Formula, Space group, Case, Functional, Remark, Result, observed
ErRuSn, P-62m, -, DFT (PBE), -, cell volume per atom 21 Å³/atom, -
Ba2CuSi2O7, P-421m, -, r2SCAN meta-GGA, the magnetic order is undecided, largest site-resolved magnetic moment 0.68 μ_B; saturation magnetization 0.00 T; energetic preference for ferromagnetism over the lowest-lying alternative ordering -6 meV per magnetic atom, -
Sr3Zn6Ga2Ge4, I4/mmm, -, r2SCAN meta-GGA, -, ρ 5.96 g/cm³; ΔE vs. competing phases -4 meV per atom; cohesive energy E_c 2.80 eV per atom; total density of states (TDOS) at E_F 0.20 per eV per atom, -
CsTm(SO4)2, P-3m1, -, r2SCAN meta-GGA, -, ρ 3.78 g/cm³; ΔE vs. competing phases -27 meV per atom, -
Cs2Co2S2Cl, I4/mmm, -, r2SCAN+rVV10, -, enthalpy of formation -1.2 eV per atom, -
NaB2H7, C2, -, HSE06 hybrid DFT, -, calculated bandgap 7.2 eV, -
Li4Eu3Sb4, Immm, -, r2SCAN+rVV10, -, ρ 6.03 g/cm³; ΔE vs. competing phases -6 meV per atom; cohesive energy E_c 3.31 eV per atom; total density of states (TDOS) at E_F 0.36 per eV per atom, -
KBiTe2, R-3m, -, HSE06 hybrid DFT, -, magnetization M 0.0 Bohr magnetons per atom, -
Ca6Fe17O32, Cm, -, r2SCAN+U, -, enthalpy of formation -2.0 eV per atom, -
K2AuBS4, I4/mcm, without spin polarization, r2SCAN meta-GGA, -, compression modulus 35 GPa, -
Fe2TcO3Cl4, Immm, -, r2SCAN+U+rVV10, the magnetic order is undecided, magnetization M 0.1 Bohr magnetons per atom, -
Cs3TaS4, I-43m, -, DFT (PBE), -, cell volume per atom 39 Å³/atom, "Cs3TaS4 (Pnma): volume = 35.46 Å³/atom (153 K, diffraction)"